GFN1-xTB (tight binding) predicts that Ga3Al2As4Sb (space group Imm2) has a volume of 23.9 Å3/atom.

r2SCAN+rVV10 gives Zr4PdHg (space group P4/mmm, #123) a volume of 21.0 Å3/atom.

DFT-r2SCAN gives Ag2FePbS4 (space group Fmm2, #42) a volume of 23.8 Å3/atom.

Experimentally, unstrained FeGe (P213) has a volume of 12.89 Å³/atom (diffraction). DFT-r2SCAN gives hexagonal iron germanide (-1.2% uniaxial strain along [1-100]) a volume of 14.7 Å3/atom.

DFT-HSE06 gives Mg2Sn2Se3Te (space group Cm) a volume of 25.7 Å3/atom.

WC gives CaLa2Mg (space group P4/mmm, #123) a volume of 33.8 Å3/atom.

r2SCAN-L gives MgLaCu2 (space group Fm-3m, #225) (+3.6% biaxial strain in the (111) plane) a volume of 21.1 Å3/atom.

MS-PBEl gives Ni4NbWAl6 (space group C2/m, #12) a volume of 13.4 Å3/atom.

r2SCAN+rVV10 gives Ru2Pt (space group P-62m, #189) a volume of 14.0 Å3/atom.

DFT-HSE06 predicts that CsI2 (space group C2/m, #12) has a volume of 59.4 Å3/atom.

MACE-MPA-0 (machine-learned potential) gives CaNbO3 (space group I4/mcm, #140) a volume of 12.8 Å3/atom.

r2SCAN+D3(BJ) gives Sc2CCl2 (space group R-3m) a volume of 17.9 Å3/atom.